Calculated properties

When Al1 Ni2 Si3 (P$\bar{4}$m2, tetragonal) is calculated with r2SCAN, the volume is 13.2 Å³/atom. We ran r2SCAN+rVV10 on Mn3 S2 Se1 (Immm, orthorhombic) and found that its net moment is 0.00 μB/atom. When ordered BaZr$_{0.5}$Ti$_{0.5}$O$_3$ (P4mm, tetragonal) is calculated with an optimally tuned hybrid (PBE-based, with a spin-orbit correction), the calculated excess of the least direct gap over the band gap, by the optimally tuned hybrid is 0.04 eV. When TlErTe2 (R-3m) is calculated with r2SCAN+rVV10, the energy of formation is -1.21 eV/atom. We ran r2SCAN on Ca1 H3 K1 (Pnma, orthorhombic) and found that its highest vibration at Γ, without the longitudinal shift is 1324 cm⁻¹. When Ag2 Pd1 (I4/mmm, tetragonal) is calculated with r2SCAN, the logarithmic mean energy of the phonons that couple in r2SCAN is 11.6 meV and the product of λ and the phonons' mean square energy is 24 meV². We ran G₀W₀@r2SCAN (with r2SCAN's spin-orbit coupling added) on vanadium antimonate (Cc, monoclinic) and found that its calculated least direct gap by G0W0 with spin-orbit coupling is 3.07 eV and its calculated excess of the least direct gap over the band gap by G0W0 with spin-orbit coupling is 0.30 eV. We ran HSE06 on silver bismuth tetraiodide (P2/m, monoclinic) and found that its calculated band gap is 1.88 eV. Measurements on AgBiI4 (rudorffite, hexagonal setting, R-3m) find a band gap of 1.72 eV (powder, UV-vis diffuse reflectance). When Y3Ni2Ru4Sn5 (Immm) is calculated with r2SCAN, the net moment is 0.00 μB/atom. When Hf1 N2 Sc1 (P6$_3$/mmc, hexagonal) is calculated with r2SCAN, from the optical spectrum, the plasma energy of the free electrons is 4.33 eV. When Cd2 Hg1 Po1 Se2 (Imm2, orthorhombic) is calculated with r2SCAN, the calculated band gap is 0.00 eV. When Ba2 Bi1 O6 Pa1 (P2$_1$/c, monoclinic) is calculated with HSE06, the calculated band gap is 4.07 eV. When niobium oxytribromide (P$\bar{4}$2$_1$m, tetragonal) is calculated with r2SCAN+rVV10, the static permittivity is 7.8. We ran r2SCAN on NaMgGa4 (P-6m2) and found that its net moment is 0.00 μB/atom. We ran r2SCAN on Ti2BeAl2 (I4/mmm) and found that its density is 3.57 g/cm³, its energy above competing phases is 220 meV/atom, its cohesive energy is 4.24 eV/atom and its states at Fermi level is 0.82 per eV per atom. When BaSrAl2Si2 (Pmm2) is calculated with anisotropic Eliashberg theory in PBEsol, the superconducting temperature by anisotropic Eliashberg theory is 5.5 K. We ran r2SCAN+rVV10 on Y2C2HCl (Cm) and found that its energy of formation is -1.02 eV/atom. When Ag3 K1 Na2 P2 (R$\bar{3}$m, rhombohedral) is calculated with r2SCAN, the net moment is 0.00 μB/atom. When Mg1 S2 Zr1 (P4/mmm, tetragonal) is calculated with PBEsol, the energy of formation is -1.38 eV/atom. We ran PBEsol on LuThB4 (P6/mmm) and found that its energy of formation is -0.62 eV/atom. When Bi4 Hg1 I2 S2 (C2/m, monoclinic) is calculated with r2SCAN+D4, the density is 7.08 g/cm³. We ran r2SCAN with independent particles and HSE06's gap on TlLaSe4 (P4/n) (gap: HSE06, wavelength: 589, thickness: 500) and found that its electronic permittivity by independent particles is 8.01. We ran r2SCAN+rVV10 on stannous sulfate (Pnma, orthorhombic) and found that its energy of formation is -1.52 eV/atom. In the lab, it shows a formation enthalpy of -887 kJ/mol. We ran r2SCAN on Ni2InSb (P-6m2) and found that its net moment is 0.00 μB/atom. When Zn3SCl4 (I-4m2) is calculated with r2SCAN+D4, the calculated band gap is 3.75 eV. When In2 Li1 Pt1 (Fm$\bar{3}$m, cubic) is calculated with r2SCAN, the volume is 17.5 Å³/atom. We ran rev-vdW-DF2 on Ca1 Sb1 Te3 Tl1 (C2/m, monoclinic) and found that its volume is 33.2 Å³/atom. When I2 Ru1 Y2 (P$\bar{3}$m1, trigonal) is calculated with r2SCAN+rVV10, the density is 5.79 g/cm³, the cohesive energy is 4.55 eV/atom and the states at Fermi level is 0.209 per eV per atom. We ran r2SCAN+rVV10 on Sb1 Te1 (Fm$\bar{3}$m, cubic) and found that its volume is 30.8 Å³/atom. We ran r2SCAN+rVV10 on Cd1 N1 Y3 (Pm$\bar{3}$m, cubic) and found that its energy above competing phases is 13 meV/atom and its states at Fermi level is 0.36 per eV per atom. We ran r2SCAN on NaW3O9 (P-3m1) (metal: Na, role: cathode) and found that its mean voltage with Na down to 1.5 V is 1.86 V, its capacity for Na down to 1.5 V is 131 mAh/g and its change of volume with Na down to 1.5 V is 33 %. We ran r2SCAN on Hf3Zr3RhIn2 (P-62m) and found that its net moment is 0.00 μB/atom.